mBEEF run on C18H12N2Se2 (space group P-1), external pressure of 6 GPa finished: computed energy band gap = 0.0 eV
HSE run on VCu2 (space group Immm) finished: computed energy band gap = 0.0 eV
GW (G₀W₀@HSE06) run on CuLiRbAs (space group P21/m) finished: computed energy band gap = 1.3 eV
HSE run on ordered CdS0.2Te0.8 (space group Imm2) finished: computed energy band gap = 1.4 eV
vdW-DF-cx run on Pt4Mo (space group I4/mmm) finished: computed energy band gap = 0.0 eV
r2SCAN+D3(BJ) run on 21H-SiC (space group P3m1), -1% biaxial strain in the (0001) plane finished: computed energy band gap = 1.9 eV; vs experimental value: unstrained SiC (hexagonal, P63mc): band gap = 3.26 eV
r²SCAN run on Ga3PtCo2 (space group P4/mmm), at the lattice parameters of Ru2PtGa3 finished: computed energy band gap = 0.0 eV
N12 run on In2CuV (space group P4/mmm) finished: computed energy band gap = 0.0 eV
HSE run on rutile tin dioxide finished: computed energy band gap = 2.8 eV; vs experimental value: band gap = 3.6 eV (300 K, optical)
HSE run on Cu3CoW4Nb4Ti4 (space group P-43m) finished: computed energy band gap = 0.0 eV
LDA run on Cd2PbSTe2 (space group Imm2), +1.5% biaxial strain in (001), no Poisson relaxation finished: computed energy band gap = 0.8 eV
MS-PBEl run on Ge3Sc2Se3Te3 (space group R3m), at 2 GPa finished: computed energy band gap = 0.0 eV
GGA-PBEsol run on GaIn3P3Sb (space group Amm2) (remark: doubtful: the gap is so narrow that the bands may be crossed or inverted) finished: computed energy band gap = 0.1 eV
PBEsol+DMFT run on NbSeS (space group R-3m) finished: computed energy band gap = 0.0 eV
HSE run on Pd4ZrHf3Ge4 (space group Cm), -0.5% [100] uniaxial strain finished: computed energy band gap = 0.0 eV
mTASK run on mercurous iodide (space group P63mc), external pressure of 0.5 GPa finished: computed energy band gap = 0.0 eV; vs experimental value: HgI (I4/mmm): band gap = 2.37 eV (at 300 K, by optical absorption, on a single crystal)
PBEsol+DMFT run on ZnAuCo2Ba4 (space group P-6m2), at the lattice parameters of Ba4Rh2AuZn finished: computed energy band gap = 0.0 eV
GGA-PBEsol run on VRhAu (space group I4mm) finished: computed energy band gap = 0.0 eV
HSE run on MoWS3Se, free-standing 2D crystal, uniaxial strain εyy = +2%, y in-plane and ⊥ shortest lattice vector finished: computed energy band gap = 2.0 eV
GGA-PBEsol run on CsRbSn2O3 (space group R-3m) finished: computed energy band gap = 1.0 eV
r²SCAN run on BeCd5S4Te2 (space group P3m1) finished: computed energy band gap = 0.2 eV
RS-DDH run on scheelite-type yttrium orthovanadate, ε_biax = +2.4% in the (100) plane finished: computed energy band gap = 4.8 eV; vs experimental value: unstrained YVO4 (I41/amd): band gap = 3.8 eV
HSE run on Mg2HgS2Te (space group P3m1) finished: computed energy band gap = 0.4 eV
revPBE0 run on Zn3Al2S5Se (space group R3), +2% biaxial strain in the (0001) plane finished: computed energy band gap = 4.0 eV